C22H15Cl2O6P (P1): theory against experiment

Volume
- experiment: 11.67 Å³/atom (293 K, diffraction)
- calculated, SevenNet-0+D3(BJ) (machine-learned potential): 11.17 Å³/atom
- calculated, rVV10: 11.15 Å³/atom
- calculated, r2SCAN+rVV10: 11.07 Å³/atom